Computed values

When monoclinic Pt₂Pd₂Fe₅ (No. 12) is calculated with GGA-PBEsol, the mean distance from the Fe site to its 12 nearest neighbours is 2.627 Å.
We ran r²SCAN on monoclinic Ga₂Si₂O₇ (No. 12) and found that its hole mass (harmonic mean over directions) is 1.621 m_e.
We ran r²SCAN on tetragonal LuPt₅As (No. 123) and found that its elastic constant C33 is 295.4 GPa, its elastic constant C44 is 62.88 GPa, its Poisson's ratio (Hill average) is 0.348, its longitudinal speed of sound in a polycrystal is 4.093 km/s, its transverse speed of sound in a polycrystal is 1.974 km/s and its elastic Debye temperature is 258.2 K.
We ran rev-vdW-DF2 on trigonal CdSiS (No. 156) and found that its lowest optical phonon at the zone centre (negative if imaginary) is 18.75 cm⁻¹.
We ran TASK on LiNaAl2Se4 (Amm2) and found that its computed band gap is 3.76 eV.
We ran PET-MAD-S 1.6 (machine-learned potential) on tetragonal Sr₂Ca₂SbBiSe (No. 107) (remark: without LO-TO splitting) and found that its highest zone-center phonon frequency is 351 cm-1.
When triclinic CaCuAuSn₂ (No. 2) is calculated with SevenNet-0 (machine-learned potential), the transverse speed of sound in a polycrystal is 1.113 km/s and the elastic Debye temperature is 131.7 K.
We ran r2SCAN+D3(BJ) on triclinic C₁₄H₁₂O₈S₄ (No. 2) (uniaxial [100] strain of +3.6%) and found that its computed band gap is 1.00 eV.
We ran MACE-MPA-0 (machine-learned potential) on tetragonal V₄CrIr₅ (No. 123) and found that its formation energy is -0.43 eV/atom.
In experiments on unstrained IF5 (C2/c), the volume is 15.91 Å³/atom (diffraction). When orthorhombic IF₅ (No. 36) ((001)-plane biaxial strain: +2%) is calculated with LDA, the volume is 14.3 Å³/atom.
We ran r²SCAN on orthorhombic TiAg₆Al₅ (No. 65) ((001)-plane biaxial strain: +1%) and found that its volume is 16.5 Å³/atom.
When Sc2ZrCo3 (P4/mmm) is calculated with HSEsol (remark: doubtful), the net magnetic moment is 0.25 μB/atom.
When tetragonal HfAu₄ (No. 87) is calculated with HSE, the volume is 17.8 Å³/atom.
When monoclinic Fe₂Pt₃Pd₂ (No. 12) is calculated with HSE, the formation energy is -0.31 eV/atom.
When ZnTa4In5 (P4/mmm) (on the lattice of ZnZr4In5) is calculated with r²SCAN, the computed band gap is 0.00 eV.
We ran GGA-PBEsol on monoclinic GaAl₄AsSb₄ (No. 8) and found that its hole mass (harmonic mean over directions) is 0.158 m_e.
We ran PET-OMAD-S (machine-learned potential) on tetragonal CsNaBr₂ (No. 129) ((001)-plane biaxial strain: -0.75%) and found that its energy relative to the unstrained cell is 0.428 meV/atom and its mean in-plane stress, positive in tension is -0.247 GPa.
When orthorhombic Mn₅Sn₂Si (No. 65) is calculated with GGA-PBEsol, the net magnetic moment is 0.37 μB/atom.
We ran GGA-PBEsol on tetragonal Cs₂RbNbOF₅ (No. 107) and found that its volume is 20.4 Å³/atom.
We ran PET-MAD-S 1.6 (machine-learned potential) on tetragonal Rb₂ScAlF₄Cl₄ (No. 139) and found that its formation energy is -3.05 eV/atom.
We ran HSE on hexagonal BaCo₄O₇ (No. 176) (remark: not the ground state) and found that its largest spin moment on one atom is 3.045 μB.
We ran HSEsol on rhombohedral CoSc₂O (No. 166) (uniaxial ε_[0001] = -3%, ε_⊥ = 0) and found that its computed band gap is 0.00 eV.
When hexagonal Mn₆Bi₂P (No. 189) is calculated with r²SCAN, the formation energy is -0.05 eV/atom.
As measured, Bi0.5Na0.5TiO3 (rhombohedral perovskite, R3c) has a band gap of 3.07 eV (powder, UV-vis absorption). We ran LDA on monoclinic NaBiTi₂O₆ (No. 12) and found that its computed smallest direct gap is 2.792 eV.